First-principles data

Task: estimate the MACE-MPA-0 (machine-learned potential) result for BaCe₂O₄ [Cmcm].
Answer: formation energy -3.22 eV/atom

Task: estimate the r2SCAN+D3(BJ) result for 3R-MoSe₂ (ε_[0001] = -1%, uniaxial).
Answer: directionally averaged hole effective mass (harmonic mean) 0.850 m₀, strain energy 0.417 meV atom⁻¹ and uniaxial tensile stress (negative in compression) -0.498 GPa
In experiments on MoSe2 (P63/mmc), the hole mass is 0.6 m_e (monolayer, 80 K, micro-ARPES).

Q: What does MACE-MPA-0 (machine-learned potential) give for Ba2GaNbO6 [P4/mmm]?
A: The bulk elastic modulus is 136 GPa.

Q: What does SCAN0 give for Hg₂Mg₂SSe₃ [P3m1]?
A: The theoretical smallest valence-to-conduction band gap at the same k-point is 1.934 eV.

Q: What does r2SCAN-L give for WSnTe4 [Cm] (remark: doubtful: it includes the strain energy of another functional's geometry)?
A: The formation energy is 0.13 eV/atom.

Q: What does HSE06 hybrid DFT give for W₂CoPt₂Si₄ [P3m1] (at the lattice parameters of W₂CoNi₂Si₄)?
A: The theoretical Eg is 0.00 eV.

Q: What does HSE06 hybrid DFT give for FePtAl₂ [P4/mmm] (remark: without LO-TO splitting)?
A: The highest phonon wavenumber at q = 0 (without LO–TO splitting) is 475 1/cm.

Task: estimate the r2SCAN meta-GGA result for NbW₂Co₄ [I4mm] (at the lattice parameters of NbW₂Mo₄).
Answer: N(E) within ~0.2 eV of EF 0.758 states/eV per atom, spin polarization around the Fermi energy -7.19 % and maximum site-projected spin moment 2.130 Bohr magnetons

Q: What does MACE-MPA-0 (machine-learned potential) give for Co4Ni3Al [P2/m] (remark: without LO-TO splitting)?
A: The highest phonon wavenumber at q = 0 (without LO–TO splitting) is 334 1/cm.

Q: What does r2SCAN meta-GGA give for AgInGeSe₄ [I4̄]?
A: The average electron effective mass is 0.15 m₀.

Q: What does HSE06 hybrid DFT give for Lu₂S₂Te [Immm]?
A: The calculated density is 6.302 g cm⁻³, the mean NN distance is 2.742 Å, the lattice parameter along the a axis is 4.099 Å, the lattice parameter b is 5.266 Å, the unit-cell parameter c is 13.22 Å and the mean distance between the lutetium site and the 6 closest atoms is 2.789 Å.

Task: estimate the HSE06 hybrid DFT result for Ni₂GeO₄ [Fd3̄m] (ε_[110] = -3%, uniaxial).
Answer: V/N 9.8 Å³ per atom

Task: estimate the r2SCAN+D3(BJ) result for BiSeI [P21/m].
Answer: V/N 36.0 Å³ per atom
Experimentally, BiSeI (Pnma) has a volume of 32.34 Å³/atom (293 K, diffraction).

Q: What does Stillinger-Weber (force field) give for Hg₃Zn₃Se₄Te₂ [P3m1] (ε_[0001] = -3%, uniaxial)?
A: The V/N is 26.8 Å³ per atom.

Q: What does DFT (PBEsol) give for Ta₇Pd₆ [R3̄m]?
A: The elastic modulus C33 is 395.8 GPa, the elastic modulus C44 is 74.46 GPa, the VRH Poisson's ratio is 0.312, the polycrystalline longitudinal sound velocity is 4.951 km/s, the transverse acoustic velocity vT in polycrystalline form is 2.586 km/s and the Debye temperature derived from elastic moduli is 340.4 K.

Task: estimate the DFT (PBEsol) result for BaAl₂V₂O₈ [P3̄].
Answer: maximum site-projected spin moment 0.914 Bohr magnetons

Q: What does r2SCAN meta-GGA give for Ga2Al2BAs5 [R3m] (-1.2% uniaxial strain along [0001])?
A: The strain energy is 1.545 meV atom⁻¹ and the uniaxial tensile stress (negative in compression) is -1.973 GPa.

Task: estimate the DFT (PBEsol) result for ZrLiGe [I4/mmm].
Answer: formation energy -0.64 eV/atom

Q: What does r2SCAN meta-GGA give for ScRh₄Al₃ [Pmmm]?
A: The formation energy is -1.14 eV/atom.

Q: What does rev-vdW-DF2 give for In₆TeSe₂S₃ [P3m1] (ε_[112̄0] = -2%, uniaxial)?
A: The V/N is 28.9 Å³ per atom.

Q: What does rev-vdW-DF2 give for Ac₄SiGeI₄ [P2/m] ((001)-plane biaxial strain: -1.2%)?
A: The lattice parameter along the a axis is 7.909 Å, the lattice parameter b is 4.574 Å, the unit-cell parameter c is 11.39 Å, the calculated density is 6.279 g cm⁻³, the mean NN distance is 3.258 Å and the shortest center-to-vertex distance in the Ac coordination polyhedron is 3.160 Å.

Task: estimate the HSE06 hybrid DFT result for K₃NaAu₂As₂ [Pm] (P = 2 GPa).
Answer: lattice parameter along the a axis 5.944 Å, lattice parameter b 5.938 Å, unit-cell parameter c 6.184 Å, calculated density 5.364 g cm⁻³, mean NN distance 2.858 Å and shortest center-to-vertex distance in the As coordination polyhedron 2.492 Å

Q: What does HSE06 hybrid DFT give for NaHS [P2₁/m]?
A: The theoretical smallest valence-to-conduction band gap at the same k-point is 4.346 eV, the isotropic shear modulus μ (Hill approximation) is 8.68 GPa, the E_VRH is 22.83 GPa, the VRH Poisson's ratio is 0.315, the polycrystalline longitudinal sound velocity is 4.233 km/s and the transverse acoustic velocity vT in polycrystalline form is 2.201 km/s.

Q: What does r2SCAN+rVV10 give for CdCuMg₂O₄ [Pmm2]?
A: The calculated density is 5.043 g cm⁻³, the mean NN distance is 2.007 Å, the lattice parameter along the a axis is 5.470 Å, the lattice parameter b is 5.476 Å, the unit-cell parameter c is 3.172 Å and the mean distance between the copper site and the 4 closest atoms is 1.933 Å.

Q: What does MACE-MPA-0 (machine-learned potential) give for La₂Al₄Si₄ON [P4/mmm] (remark: doubtful: it relaxed to a cell whose proportions differ from the given one's by over 8%)?
A: The bulk elastic modulus is 121 GPa.

Q: What does AM05 give for TiMoCo₆ [P6̄m2] (P = 8 GPa)?
A: The N(E) within ~0.2 eV of EF is 0.920 states/eV per atom.

Task: estimate the DFT (PBEsol) result for TaSi3C2Ge2 [P-4m2].
Answer: V/N 14.4 Å³ per atom

Task: estimate the r2SCAN meta-GGA result for MgZrCoIn [P4₂/mmc].
Answer: net magnetization 0.29 μ_B/atom

Q: What does HSE06 hybrid DFT give for Cs₂NaVClF₅ [I4mm] (AFM, alternating (001) planes)?
A: The maximum site-projected spin moment is 1.866 Bohr magnetons.

Q: What does r2SCAN meta-GGA give for Nb₂NiAl₃ [P6₃/mmc] ((101̄0)-plane biaxial strain: -2.4%)?
A: The unit-cell parameter c is 7.601 Å, the calculated density is 6.328 g cm⁻³, the mean NN distance is 2.517 Å, the shortest center-to-vertex distance in the Ni coordination polyhedron is 2.402 Å, the longest Ni bond length in the first coordination shell is 2.426 Å and the out-of-plane strain ε⊥ for the (101̄0) orientation is 1.315 %.

Task: estimate the r2SCAN meta-GGA result for Sc₄C₃ [I4̄3d] ((001)-plane biaxial strain: +0.5%).
Answer: V/N 13.5 Å³ per atom

Task: estimate the DFT (PBEsol) result for In₆CN₂ [C2/m].
Answer: V/N 17.1 Å³ per atom